| Crystal | Space group | System | Functional | Atomic volume [Å³/atom] | measured |
|---|---|---|---|---|---|
| Pb3BrI5 | P3m1 | - | LDA | 38 | - |
| ZnN2O6 | Pa-3 | -4.5% (110) biaxial strain | PBEsol | 11 | - |
| Li6CdCl8 | Fm-3m | - | LDA | 17 | - |
| δ′-Ti2N | I41/amd | +1.6% biaxial strain in the (001) plane | PET-MAD-S 1.6 (machine-learned potential) | 13 | unstrained Ti2N (I41/amd): volume 12.58 Å³/atom (diffraction) |
| BN | Fm-3m | - | LDA | 5 | BN (F-43m): volume 5.91 Å³/atom (diffraction) |
| NaCrP2S7 | C2 | +1.2% biaxial strain in the (001) plane | PBE | 25 | - |
| CaMgAsI | Pmm2 | +0.5% (001) biaxial strain | MACE-MPA-0 (machine-learned potential) | 37 | - |
| Ti4CN3 | Cmmm | ε_[001] = -0.8%, uniaxial | MACE-MPA-0 (machine-learned potential) | 10 | - |